Calculated properties

1. rhombohedral Ca$_2$Ni$_6$GeC (R-3m): HSE06 hybrid DFT density of states within about 0.4 eV of the Fermi level 0.352 states/eV per atom
2. hexagonal WCo (P6$_3$/mmc), $\mathrm{Al_{Co}}$, 1 in 18: SOGGA density of states within about 0.4 eV of the Fermi level 0.917 states/eV per atom
3. YSc2O4 (Cmcm): HSE06 hybrid DFT density of states within about 0.4 eV of the Fermi level 0.121 states/eV per atom
4. Zr3Ta4C7 (C2/m): HSE06 hybrid DFT density of states within about 0.4 eV of the Fermi level 0.213 states/eV per atom
5. hexagonal MoAl$_5$ (P6$_3$22), $\mathrm{Pt_{Al}}$ (site 1 of 3), 1 in 30: HSEsol density of states within about 0.4 eV of the Fermi level 0.230 states/eV per atom
6. tetragonal YC$_2$ (I4/mmm): vdW-DF3-opt1 density of states within about 0.4 eV of the Fermi level 0.261 states/eV per atom
7. monoclinic CoNi$_3$ (C2/m): DFT (PBEsol) density of states within about 0.4 eV of the Fermi level 1.311 states/eV per atom, spin polarisation near the Fermi level -63.74 %, largest spin moment on one atom 1.653 μB [experiment: CoNi3 (alloy, Fm-3m): ordered moment = 1.9 μB (for Co, neutron diffuse scattering)]
8. cubic Zr$_3$V$_3$C (Fd-3m), $\mathrm{Bi_{V}}$ (site 2 of 2), 1 in 12: optB86b-vdW density of states within about 0.4 eV of the Fermi level 1.217 states/eV per atom